Br₇GeOP (space group R3) | r2SCAN+D4 | energy of formation: -0.75 eV/atom
O₆RbU₂ (space group P4/nmm) | r²SCAN (remark: the magnetic order is undecided) | largest atomic moment: 0.84 μB | magnetisation: 0.00 T | lead of parallel spins over the best other order: 0.0 meV per magnetic atom
Ca₂KN₆ (space group I4/mmm) | r²SCAN | volume: 14.0 Å³/atom
Sr2HfReO6 (space group P21/c) | r²SCAN | calculated least direct gap: 1.22 eV
LiNiSb (space group F-43m) | r²SCAN | calculated band gap: 0.00 eV
As₂NpRh₂ (space group I4/mmm) | PBE | density: 11.05 g/cm³ | energy above competing phases: 2 meV/atom | cohesive energy: 5.06 eV/atom | states at Fermi level: 1.27 per eV per atom
Ag₂MnTe₃ (space group Imm2) | r²SCAN | net moment: 0.56 μB/atom
PVW₂ (space group I4̄2m) | r²SCAN | volume: 14.0 Å³/atom
Ca₃Al₂O₆ (tricalcium aluminate) (space group I4/mmm) | r²SCAN | volume: 11.5 Å³/atom; vs experiment: Ca3Al2O6 (Pm-3m): volume 13.43 Å³/atom (diffraction)
Co₃Mn (space group R3̄m) | r²SCAN | largest atomic moment: 3.37 μB | magnetisation: 2.29 T | size of the spin polarisation at Fermi level: 47 % | lead of parallel spins over the best other order: 238.8 meV per magnetic atom; vs experiment: Co0.75Mn0.25 (alloy, Fm-3m): ordered moment 0.6 μB (for Co, average moment), saturation moment per atom 0.5 μB (magnetisation)
CsF₇PbZr (space group Cmcm) | HSE06 | calculated least direct gap: 6.65 eV
MnFeO3 (space group P-1) | a test of r2SCAN+U's magnetic order (no splitting calculated) | mean altermagnetic splitting in HSE06: 0.000 eV